{"compound": "Zn4CuAg", "space_group": "C2/m", "method": "GGA-PBEsol", "volume [Å³ per atom]": 14}
{"compound": "La2Rh4IrAs3", "space_group": "P-4m2", "method": "GGA-PBEsol", "volume [Å³ per atom]": 18}
{"compound": "MoNb2O8", "space_group": "C2/m", "method": "GGA-PBEsol", "volume [Å³ per atom]": 14}
{"compound": "MoPtO4", "space_group": "P2/c", "method": "r²SCAN", "volume [Å³ per atom]": 11}
{"compound": "Cd4PbSSe4", "space_group": "R3m", "method": "r²SCAN", "volume [Å³ per atom]": 24}
{"compound": "CS2", "space_group": "Cmce", "system": "3 GPa", "method": "r²SCAN+D3(BJ)", "volume [Å³ per atom]": 21}
{"compound": "body-centered cubic Pd", "method": "GFN1-xTB (tight binding)", "volume [Å³ per atom]": 16, "expt.": "Pd (Fm-3m): volume = 14.75 Å³/atom (diffraction)"}
{"compound": "Hg3PbSSe3", "space_group": "P3m1", "method": "vdW-DF3-opt2", "volume [Å³ per atom]": 31}
{"compound": "C14H12F12I2N2", "space_group": "P-1", "system": "6 GPa", "method": "HSE06+D3(BJ)", "volume [Å³ per atom]": 9, "expt.": "C14H12F12I2N2 (P-1) at ambient pressure: volume = 12.08 Å³/atom (90 K, diffraction)"}
{"compound": "C4H8N3O4As", "space_group": "P1", "method": "rVV10", "volume [Å³ per atom]": 10}
{"compound": "In6WO12", "space_group": "R-3", "system": "-1.5% biaxial strain in the (11-20) plane", "method": "GGA-PBEsol", "volume [Å³ per atom]": 12, "expt.": "unstrained In6WO12 (R-3): volume = 12.19 Å³/atom (diffraction)"}
{"compound": "SnCo2Ce2GeH2", "space_group": "P4mm", "method": "r²SCAN", "volume [Å³ per atom]": 16}
{"compound": "fct FePt", "system": "(001)-plane biaxial strain: -0.8%", "method": "MEAM (force field)", "remark": "not the ground state", "volume [Å³ per atom]": 13, "expt.": "unstrained FePt (P4/mmm): volume = 13.80 Å³/atom (diffraction)"}
{"compound": "Ni4Ru5Nb3", "space_group": "Pmmm", "system": "(100)-plane biaxial strain: -1%", "method": "PET-MAD-S 1.6 (machine-learned potential)", "volume [Å³ per atom]": 13}
{"compound": "CrW2Se4Te2", "space_group": "P3m1", "system": "2 GPa", "method": "r²SCAN+rVV10", "volume [Å³ per atom]": 21}
{"compound": "HfSn4S4Se6", "space_group": "P3m1", "method": "r²SCAN+D3(BJ)", "volume [Å³ per atom]": 25}
{"compound": "Au3Sr4Sb", "space_group": "I4/mmm", "method": "LDA", "volume [Å³ per atom]": 27}
{"compound": "Co4NbTa", "space_group": "F-43m", "method": "vdW-DF2", "volume [Å³ per atom]": 13}
{"compound": "HfLi4S4", "space_group": "I-42m", "method": "r²SCAN", "volume [Å³ per atom]": 22}
{"compound": "Fe14CoPt", "space_group": "I4/mmm", "method": "EAM (force field)", "volume [Å³ per atom]": 12}
{"compound": "Co5Hf", "space_group": "F-43m", "method": "mBEEF", "volume [Å³ per atom]": 12}
{"compound": "Bi2ScBa7O2", "space_group": "I4/mmm", "method": "GGA-PBEsol", "volume [Å³ per atom]": 36}
{"compound": "In2Ga2ZnCuO8", "space_group": "Pm", "system": "+1% uniaxial strain along [010]", "method": "PET-OMat-S (machine-learned potential)", "volume [Å³ per atom]": 12}
{"compound": "Nb2CSb MAX phase", "space_group": "P6_3/mmc", "method": "HISS", "volume [Å³ per atom]": 16}
{"compound": "WSiO4", "space_group": "Pmm2", "system": "Pmm2 order with 40% unlike pairs", "method": "r²SCAN", "volume [Å³ per atom]": 10}
{"compound": "V2CSb", "space_group": "P6_3/mmc", "system": "(0001)-plane biaxial strain: +3%", "method": "PET-MAD-S 1.6 (machine-learned potential)", "volume [Å³ per atom]": 14}
{"compound": "MoWTi2C4", "space_group": "C2/m", "method": "HSE", "volume [Å³ per atom]": 10}
{"compound": "Sn3Co13", "space_group": "Pm-3m", "method": "GGA-PBEsol", "volume [Å³ per atom]": 12}
{"compound": "oxammite (C2H10N2O5)", "system": "(100)-plane biaxial strain: +2.4%", "method": "HSE06+D3", "volume [Å³ per atom]": 8, "expt.": "unstrained C2H10N2O5 (P21212): volume = 8.26 Å³/atom (diffraction)"}
{"compound": "Al4GaSb5", "space_group": "I-4", "method": "PBEsol+D3", "volume [Å³ per atom]": 29}
{"compound": "ZnMg7", "space_group": "P-6m2", "system": "uniaxially strained by +1% along [1-100]", "method": "BEEF-vdW", "volume [Å³ per atom]": 22}
{"compound": "Pd15Nb2HfSi3", "space_group": "Cmmm", "system": "uniaxially strained by -1.6% along [010]", "method": "PET-OMAD-S (machine-learned potential)", "volume [Å³ per atom]": 15}